{"formula": "C54 titanium disilicide", "case": "(001) facet, 6.4 Å film", "xc": "SevenNet-l3i5 (machine-learned potential)", "surface formation energy [J/m2]": 1.64}
{"formula": "AlInPAs", "sg": "#6", "xc": "r²SCAN", "remark": "doubtful: it includes the strain energy of another functional's geometry", "E_mix (ref. In2PAs and Al2PAs, both R3m) [meV per atom]": 13.57}
{"formula": "Na2PtC2", "sg": "#164", "case": "neutral C vacancy defect (Vac_C), 30-atom cell, from the pure elements", "xc": "r2SCAN+rVV10", "formation enthalpy [eV]": 4.03}
{"formula": "BiSbSeTe2", "sg": "#160", "xc": "DFT-LDA", "remark": "doubtful: it includes the strain energy of another functional's geometry", "ΔH_f [eV per atom]": -0.25}
{"formula": "BaAl4", "sg": "I4/mmm", "xc": "PET-OMAD-S (machine-learned potential)", "volume per atom [Å3/atom]": 22.9}
{"formula": "germanium monoarsenide", "case": "Al incorporated on the Ge sublattice (Al_Ge) (site 3 of 3) in a sheet, 16.7% Al", "xc": "DFT-LDA", "work function Φ [eV]": 5.60}
{"formula": "SnSb2Se2Te2", "sg": "#160", "case": "2D sheet, 1 layer", "xc": "DFT-LDA", "cleaving energy [J/m2]": 0.40}
{"formula": "CdZnO2", "sg": "R3m", "case": "Ag substituting for Cd, 1 in 7", "xc": "GGA-PBEsol", "lattice parameter along the a axis [Å]": 3.328, "unit cell dimension c [Å]": 17.12, "average distance from the impurity site to the 4 nearest atoms [Å]": 2.186, "per-atom volume change ΔV/V_0 [%]": -0.797}
{"formula": "bismuth(III) phosphate", "sg": "#63", "case": "(100) facet, 10.5 Å film", "xc": "DFT-LDA", "surface formation energy [J/m2]": 0.56}
{"formula": "orthorhombic chromium monoboride", "case": "(001) facet, 5.8 Å film", "xc": "GGA-PBE", "remark": "doubtful", "calculated VBM–CBM gap [eV]": 0.00, "expt.": "bulk CrB (orthorhombic, Bf type, Cmcm): band gap 0 eV (metallic, no gap)"}
{"formula": "ilmenite-type LiNbO3", "sg": "R-3", "xc": "GGA-PBEsol", "lattice parameter along the a axis [Å]": 5.193, "unit cell dimension c [Å]": 14.16, "mass density [g/cm3]": 4.456, "average nearest-neighbour interatomic distance [Å]": 1.936, "minimum nearest-neighbour distance [Å]": 1.887, "expt.": "a = 5.212, c = 14.356 Å (powder, Powder X-ray Rietveld refinement); LiNbO3 (R3c): density 4.6 g/cm³"}
{"formula": "Ti8C5", "sg": "#166", "case": "Se incorporated on the C sublattice (Se_C) (site 3 of 3), 1 in 10", "xc": "GGA-PBEsol", "substitution energy E_sub [eV]": 0.24}
{"formula": "CuAsS", "case": "(001) slab, about 11 Å thick, with Bi for the outermost As", "xc": "GGA-PBE", "work function Φ [eV]": 4.23}
{"formula": "NaLiH4N2", "sg": "#43", "xc": "PBEsol+D3", "ΔH_f [eV per atom]": -0.64}
{"formula": "FeB-type YNi", "sg": "Pnma", "case": "La substituting for Y, 1 in 16", "xc": "DFT-LDA", "remark": "doubtful: it includes the strain energy of another functional's geometry", "substitution energy E_sub [eV]": 0.52}
{"formula": "CuFeHf2O6", "sg": "#146", "xc": "GGA-PBE", "maximum spin magnetic moment on a single atom [μB]": 3.722}